{"formula": "Cu2Ti3TeP6O24", "sg": "R3", "case": "+1.5% biaxial strain in the (0001) plane", "xc": "DFT-PBEsol", "mean atomic volume [A^3/atom]": 12.9}
{"formula": "indium aluminum antimonide In2AlSb3", "sg": "Imm2, No. 44", "xc": "PET-OMat-S (machine-learned potential)", "elastic Debye temperature θD [K]": 204.9}
{"formula": "ruthenium cobalt nickel silicide RuCo2NiSi8", "sg": "P2/m, No. 10", "case": "-3.6% biaxial strain in (100), no Poisson relaxation", "xc": "DFT-PBE", "average nearest-neighbor distance ⟨dNN⟩ [angstrom]": 2.272, "min. Co–1NN distance [angstrom]": 2.236, "d_max from Co to its first coordination shell [angstrom]": 2.287}
{"formula": "Ta6HfC7", "sg": "Immm", "xc": "PET-OMAD-S (machine-learned potential)", "lowest zone-center optical phonon frequency (negative if imaginary) [cm-1]": 75.37}
{"formula": "OsSeTe", "sg": "Pmn21, No. 31", "xc": "DFT-PBE", "enthalpy of formation [eV per atom]": -0.10}
{"formula": "GeBi4Te7", "sg": "P-3m1, No. 164", "xc": "rev-vdW-DF2", "lattice constant a [angstrom]": 4.390, "length of lattice vector c [angstrom]": 23.96, "volumetric mass density [g cm⁻³]": 7.480, "average nearest-neighbor distance ⟨dNN⟩ [angstrom]": 3.082, "measured": "a = 4.352 Å (hexagonal), density 7.638 g/cm³ (trigonal, calculated from X-ray cell)"}
{"formula": "platinum nickel germanide PtNi3Ge4", "sg": "P4/mmm, No. 123", "xc": "PET-OMat-S (machine-learned potential)", "remark": "without LO-TO splitting", "highest phonon wavenumber at q = 0 (without LO–TO splitting) [cm-1]": 201}
{"formula": "α-LiAlO2", "case": "+1.6% axial strain in the [1-100] direction", "xc": "vdW-DF-C09", "lowest zone-center optical phonon frequency (negative if imaginary) [cm-1]": 236.6}
{"formula": "Hg2SO4", "sg": "P2/c", "case": "-1% biaxial strain in the (001) plane", "xc": "rev-vdW-DF2", "CBM effective mass [m₀]": 0.38}
{"formula": "HfSn3O8", "sg": "Cmmm", "case": "-1.5% biaxial strain in the (001) plane, other dimensions held", "xc": "DFT-PBE", "remark": "without LO-TO splitting", "highest phonon wavenumber at q = 0 (without LO–TO splitting) [cm-1]": 765}
{"formula": "tungsten tin sulfide WSnS4", "sg": "I-4, No. 82", "xc": "DFT-PBE", "enthalpy of formation [eV per atom]": -0.34}
{"formula": "rhombohedral MoS2", "case": "+1.6% axial strain in the [11-20] direction", "xc": "PET-OMAD-S+D3(BJ) (machine-learned potential)", "mean atomic volume [A^3/atom]": 16.3, "measured": "unstrained MoS2 (R3m): volume 17.73 Å³/atom (diffraction)"}
{"formula": "GeSi2O6", "sg": "C2, No. 5", "case": "-0.8% equibiaxial strain in (100)", "xc": "PET-OMAD-S (machine-learned potential)", "mean atomic volume [A^3/atom]": 12.9}
{"formula": "Ru-Rh-Al compound RuRhAl2", "sg": "Pm, No. 6", "xc": "DFT (r2SCAN)", "DOS within ~0.4 eV of EF [states/eV per atom]": 0.309}
{"formula": "Cu3TaSe2S2", "sg": "Cmm2, No. 35", "case": "-1% equibiaxial strain in (001)", "xc": "DFT-PBEsol", "mean atomic volume [A^3/atom]": 20.6}
{"formula": "cesium lithium chromium oxide CsLiCrO4", "sg": "F-43m, No. 216", "xc": "AM05", "lowest zone-center optical phonon frequency (negative if imaginary) [cm-1]": -33.72}